Computed values

[HSE06] SrMgS2O8 (R-3), +3% biaxial strain in the (0001) plane: average volume per atom = 12.4 Å³ per atom
[PET-MAD-S 1.6 (machine-learned potential)] GaAl3As3Sb (P3m1), -1.2% biaxial strain in the (0001) plane: average volume per atom = 24.0 Å³ per atom
[GFN1-xTB (tight binding)] SnSi2 (I-4m2), at 2 GPa: average volume per atom = 24.5 Å³ per atom
[PBEsol] Y4ZrCu (P4/mmm): average volume per atom = 25.9 Å³ per atom
[LDA] ordered Al0.75In0.25As (P-43m), at 1.5 GPa: average volume per atom = 23.0 Å³ per atom
[r²SCAN] Ga4BP5 (I-4m2): average volume per atom = 18.4 Å³ per atom
[MS-B86bl] chalcopyrite CGSe (I-42d): average volume per atom = 22.2 Å³ per atom [observed: volume = 21.76 Å³/atom (293 K, diffraction)]
[LDA] NbIr4 (I4/m): average volume per atom = 14.4 Å³ per atom